r2SCAN+rVV10 predicts that rock-salt KCl (remark: without LO-TO splitting) has a highest phonon wavenumber at q = 0 (without LO–TO splitting) of 155 1/cm. Experiment gives it a highest zone-centre phonon of 145.4 cm⁻¹. r2SCAN+U predicts that Ni6PdO8 (Fm-3m) (remark: without LO-TO splitting) has a highest phonon wavenumber at q = 0 (without LO–TO splitting) of 582 1/cm.